Calculated properties

With r²SCAN+rVV10, we obtain for CsTaTe3 (space group P63/mmc) a shear elastic modulus of 12 GPa and a Young's modulus of 30 GPa.
Calculations on AuPd$_2$Sb$_2$Sc$_3$Si (space group Imm2) (gap: HSE06, wavelength: 365, period: 100, width: 30, height: 150) with PBEsol with the gap of HSE06, with independent particles yield an index of refraction of the film at 365 nm of 3.20 and an optical constant k of the film at 365 nm of 2.73.
With isotropic Eliashberg theory in r²SCAN, we obtain for C$_6$Na (space group Immm) (spin-orbit: if heavy) a superconducting critical temperature T$_c$ from the isotropic Eliashberg equations of 26.7 K.
Calculations on H$_4$Li$_4$Rh (space group I4/m) (spin-orbit: if heavy) with r²SCAN with the coupling to phonons yield a γ (r2SCAN, with SOC correction if any) of 3.51 mJ/(mol K²).
Calculations on PaPtSe (space group P4/nmm) with LDA yield a shear elastic modulus of 47 GPa and a Young's modulus of 126 GPa.
With r2SCAN, we obtain for Al$_4$Ir$_2$Li (space group R-3m) a net magnetic moment μ of 0.00 μB per atom.
Calculations on YTh3C2As2 (space group R3m) with r2SCAN yield a formation energy from the elements of -1.04 eV/atom.
Calculations on WO3 (space group P3) with r2SCAN yield a volume of 13.8 A^3/atom. Measurements on WO3 (P21/c) find a volume of 13.24 Å³/atom (diffraction).
Calculations on MnO$_5$Ti$_2$ (space group Cmcm) with r²SCAN+U yield a volumetric mass density of 4.04 g cm⁻³ and an energy above the convex hull of competing phases of 16 meV atom⁻¹.
With HSE06, we obtain for Be$_2$C$_3$Si$_2$ (space group P4$_2$/nmc) a theoretical smallest valence-to-conduction band separation at the same k-point of 1.75 eV.
Calculations on iron monoxide (FeO) (space group I-4m2) with r²SCAN+U yield a theoretical smallest valence-to-conduction band separation at the same k-point of 0.96 eV.
Calculations on Cs3Pt (space group Pnma) with r2SCAN (remark: the magnetic order is undecided) yield a net magnetic moment μ of 0.16 μB per atom.